1. Cu3Li [No. 59], (1 0 0) face: DFT (r2SCAN) surface energy per unit area 1.2 J/m^2
2. ZnOHCl [No. 186]: r2SCAN+rVV10 electron density-of-states effective mass 0.34 m_e, hole density-of-states effective mass 6.66 m_e, smallest splitting between the lowest and next conduction bands near the conduction band minimum 1.84 eV, electron effective mass in the lightest direction 0.33 m_e, heaviest principal electron mass 0.36 m_e, absolute CBM offset between spin channels 0.00 eV
3. Ga2C3N6 [No. 167]: DFT (r2SCAN) magnetization M 0.0 μB/atom
4. Nb22Se5S6 [No. 12]: r2SCAN+rVV10 density 7.44 g cm⁻³, signed distance to the hull of all other phases (positive above) 51 meV atom⁻¹, atomisation energy per atom 6.18 eV per atom, DOS at E_F 0.48 per eV per atom
5. GaZn2GeSiAs5 [No. 20]: r2SCAN+rVV10 calculated minimum direct energy gap 1.10 eV
6. In3Li3SiTe4Se4 [No. 81]: r2SCAN+rVV10 shear modulus μ 12 GPa, E 32 GPa
7. Zn3Bi2B7N7 [No. 143]: hybrid DFT (HSE06) calculated VBM–CBM gap 2.8 eV
8. AgKTe [No. 194]: r2SCAN+rVV10 calculated VBM–CBM gap 1.0 eV
9. InLiO2 [No. 62]: r2SCAN+rVV10 calculated minimum direct energy gap 2.82 eV
10. SnPtPr [No. 189], (10-10) face: DFT (r2SCAN) work function Φ 2.9 eV
11. Be2TiC2 [No. 58]: DFT (r2SCAN) ΔE_f -0.2 eV per atom
12. TlRhO4H2 [No. 6]: the RPA on parting layers (on PBEsol's orbitals, with r2SCAN+rVV10's spacing and relaxation) exfoliation energy in the random phase approximation 63.1 meV Å⁻²
13. ZrGaAsO6 [No. 149]: hybrid DFT (HSE06) magnetization M 0.0 μB/atom
14. GaZn15Mg7NaN16 [No. 156]: r2SCANh calculated VBM–CBM gap 1.4 eV
15. PtTi3C2 [No. 194]: DFT (r2SCAN) magnetization M 0.0 μB/atom
16. Ba3Zn3(TeO6)(PO4)2 [P321]: hybrid DFT (HSE06) calculated VBM–CBM gap 5.0 eV
17. Ta2WMo2O14 [Pmn21]: hybrid DFT (HSE06) calculated minimum direct energy gap 3.31 eV, calculated fundamental gap including spin–orbit effects 2.80 eV
18. W7Na16TeO32 [No. 215]: hybrid DFT (HSE06) calculated VBM–CBM gap 5.3 eV
19. Sr7Cu16ZnO24 [P1]: r2SCAN+U V/N 13 Å^3/atom
20. AgSbO3 [No. 12]: SCAN V/N 14 Å^3/atom; vs expt.: AgSbO3 (Fd-3m): volume 13.44 Å³/atom (298 K, diffraction)
21. W3N4 [No. 220]: hybrid DFT (HSE06) calculated VBM–CBM gap 0.0 eV
22. Mn4AlSi3N8 [P1], neutral N vacancy, N-rich: DFT (r2SCAN) formation enthalpy 2.5 eV
23. LiNaCsSb [No. 166]: r2SCAN+rVV10 shear modulus μ 8 GPa, E 20 GPa
24. rhombohedral Sb2Se3: r2SCAN+rVV10 magnetization M 0.0 μB/atom